Simulation summary

hybrid DFT (HSE06) gives TbSnO$_{3}$Cl (space group C2/m) (remark: 4f levels left out) a theoretical electronic band gap of 5.0 eV.

hybrid DFT (HSE06) predicts that ReGe$_{2}$ (space group Pnma) has a theoretical electronic band gap of 0.0 eV.

r2SCAN+rVV10 gives Bi$_{24}$NbSb$_{7}$S$_{48}$ (space group P1) (NM calculation) a theoretical electronic band gap of 0.0 eV.

r2SCANh predicts that PbCu$_{7}$In$_{8}$S$_{16}$ (space group I$\bar{4}$) has a theoretical electronic band gap of 0.0 eV.

hybrid DFT (HSE06) gives tetragonal CsAuI$_{3}$ perovskite (space group I4/mmm) a theoretical electronic band gap of 0.8 eV. Experimentally, CsAuI3 (I4/mmm) has a band gap of 1.31 eV.

r2SCAN+rVV10 gives NaBi4Te7 (space group P-3m1) a theoretical electronic band gap of 0.0 eV.

hybrid DFT (HSE06) predicts that YAg$_{3}$Cl$_{6}$ (space group R$\bar{3}$) has a theoretical electronic band gap of 4.4 eV.

DFT (r2SCAN) gives NaAcS$_{2}$ (space group R$\bar{3}$m) a theoretical electronic band gap of 3.2 eV.

GW (G₀W₀@r2SCAN) gives Al5C3N (space group P63/mmc) a theoretical electronic band gap of 2.7 eV. As measured, Al5C3N (alloy, P63/mmc) has a band gap of 2.2 eV.

DD-r2SCANH with spin-orbit coupling gives HgCd$_{4}$Te$_{5}$ (space group I$\bar{4}$) a theoretical electronic band gap of 1.1 eV. As measured, HgCd4Te5 (alloy, F-43m) has a band gap of 1.05 eV (300 K, optical transmission).

r2SCAN+rVV10 gives Hf$_{3}$As$_{4}$ (space group I$\bar{4}$3d) a theoretical electronic band gap of 0.0 eV.

hybrid DFT (HSE06) gives Y15TiGe16O56 (space group Cm) a theoretical electronic band gap of 2.9 eV.